Computed values

compound	space group	expt.	theory	volume per atom [A^3/atom]
Sr2C2S	R-3m	-	r2SCAN+rVV10	22.8
WMoO5	P2_1/c	-	r2SCAN+rVV10	11.5
La2SnO5	C2/c	-	r2SCAN+rVV10	13.9
Ti4In3B2	C2/m	-	DFT-r2SCAN	16.5
vanadium phosphide	I4_1md	VP (P63/mmc): volume = 13.62 Å³/atom (diffraction)	DFT-r2SCAN	13.2
TeO2F2	P2_1/c	-	r2SCAN+rVV10	12.3
GaHfN	P3m1	-	DFT-r2SCAN	14.4
Y3AlSb4	P6_3/mmc	-	r2SCAN+rVV10	31.1
BaCu2O3	Fddd	-	r2SCAN+U	14.4
AgSbTeS	R3m	-	vdW-DF3-opt2	24.3
Ca2Mg7Tc(CN2)10	P-3m1	-	DFT-r2SCAN	11.5
beryllium tungstate	I4_1/amd	-	DFT-r2SCAN	9.0
Pd2S	I41/amd	-	r2SCAN+rVV10	16.5
La3Ru7	P6_3/mcm	-	DFT-r2SCAN	19.9
AgSbSe	P2_1/c	-	r2SCAN+rVV10	25.9
InGe3N5	P2_12_12_1	-	DFT-r2SCAN	13.4